{"compound": "Ti6WO12", "space_group": "R-3, no. 148", "method": "r²SCAN", "V/N [Å^3/atom]": 10}
{"compound": "Pb3Sn3Te5Se", "space_group": "C2/m, no. 12", "method": "MACE-MPA-0 (machine-learned potential)", "V/N [Å^3/atom]": 33}
{"compound": "Cs4KCuO2S", "space_group": "P4/mmm, no. 123", "method": "GAM", "V/N [Å^3/atom]": 36}
{"compound": "Hf8InGaAl2N4", "space_group": "Imm2", "method": "r²SCAN", "V/N [Å^3/atom]": 16}
{"compound": "Ti2N2Se", "space_group": "C2/m, no. 12", "method": "GGA-PBEsol", "V/N [Å^3/atom]": 13}
{"compound": "MnFeZnAl", "space_group": "Pmmm", "method": "HSE", "V/N [Å^3/atom]": 14}
{"compound": "MoWPd2Pt2", "space_group": "Pmm2, no. 25", "method": "r²SCAN", "V/N [Å^3/atom]": 15}
{"compound": "BaSrNiH4", "space_group": "Cmcm, no. 63", "method": "GGA-PBEsol", "V/N [Å^3/atom]": 15}
{"compound": "MnFe2F8", "space_group": "I-42m, no. 121", "method": "CHGNet 0.3.0 (machine-learned potential)", "remark": "not the ground state", "V/N [Å^3/atom]": 12}
{"compound": "AlIn3O6", "space_group": "Imm2, no. 44", "method": "r²SCAN", "V/N [Å^3/atom]": 13}
{"compound": "Sc3Zr2N4", "space_group": "R-3m", "method": "GGA-PBEsol", "V/N [Å^3/atom]": 13}
{"compound": "Ti2Rh3", "space_group": "I4/mmm, no. 139", "method": "r²SCAN", "V/N [Å^3/atom]": 15}
{"compound": "Hf3ZrC2N2", "space_group": "R3m, no. 160", "method": "GGA-PBEsol", "V/N [Å^3/atom]": 12}
{"compound": "TlCu3S2", "space_group": "C2/m, no. 12", "method": "PET-MAD-S 1.6 (machine-learned potential)", "V/N [Å^3/atom]": 18}
{"compound": "Cd4HgS4Se", "space_group": "R3m", "method": "Stillinger-Weber (force field)", "V/N [Å^3/atom]": 25}
{"compound": "SrLa4Se5", "space_group": "I4/mmm, no. 139", "method": "GGA-PBEsol", "V/N [Å^3/atom]": 28}
{"compound": "Zr3Cr2N5", "space_group": "C2/m, no. 12", "method": "PET-OMat-S (machine-learned potential)", "V/N [Å^3/atom]": 11}
{"compound": "Ge3SnPb4", "space_group": "Cm", "method": "GGA-PBEsol", "V/N [Å^3/atom]": 33}
{"compound": "Bi6Sb4SeS", "space_group": "C2/m, no. 12", "method": "r²SCAN", "V/N [Å^3/atom]": 30}
{"compound": "Rh3Pb", "space_group": "Fmmm", "method": "r²SCAN", "V/N [Å^3/atom]": 16}
{"compound": "CaIrAu", "space_group": "Imma", "method": "vdW-DF-cx", "V/N [Å^3/atom]": 19}
{"compound": "HfZr3Ni4Ga2Sb2", "space_group": "C2, no. 5", "method": "HSE", "V/N [Å^3/atom]": 18}
{"compound": "orthorhombic LaGaO3", "space_group": "Pnma", "method": "r²SCAN", "V/N [Å^3/atom]": 12, "measured": "volume = 11.74 Å³/atom (diffraction)"}
{"compound": "Nb4Co3", "space_group": "P6/mmm", "method": "r²SCAN", "V/N [Å^3/atom]": 14}